Task: estimate the r²SCANh result for LiBeAs (P4/nmm) (remark: without LO-TO splitting).
Answer: highest phonon wavenumber at q = 0 (without LO–TO splitting) 575 cm-1

Task: estimate the r²SCANh result for grossular garnet Ca3Al2Si3O12 (remark: without LO-TO splitting).
Answer: highest phonon wavenumber at q = 0 (without LO–TO splitting) 1022 cm-1

In experiments on In2S3 (beta, I41/amd), the highest zone-centre phonon is 368 cm⁻¹ (300 K, Raman).
Q: What does HSE give for In2S3 (Imm2) (remark: without LO-TO splitting)?
A: The highest phonon wavenumber at q = 0 (without LO–TO splitting) is 366 cm-1.

Q: What does r²SCAN give for Sm3AlO6 (Cmc2_1) (remark: without LO-TO splitting)?
A: The highest phonon wavenumber at q = 0 (without LO–TO splitting) is 739 cm-1.

Q: What does HSEsol give for Ga4SnS8 (R3m) (remark: without LO-TO splitting)?
A: The highest phonon wavenumber at q = 0 (without LO–TO splitting) is 378 cm-1.

Task: estimate the r²SCAN+rVV10 result for beta-CdIn2Se4 (I-4) (remark: without LO-TO splitting).
Answer: highest phonon wavenumber at q = 0 (without LO–TO splitting) 220 cm-1

Task: estimate the r²SCANh result for LiNb2O5 (P1) (remark: without LO-TO splitting).
Answer: highest phonon wavenumber at q = 0 (without LO–TO splitting) 846 cm-1

Q: What does PBE0 give for HfGeO4 (I41/a) (remark: without LO-TO splitting)?
A: The highest phonon wavenumber at q = 0 (without LO–TO splitting) is 812 cm-1.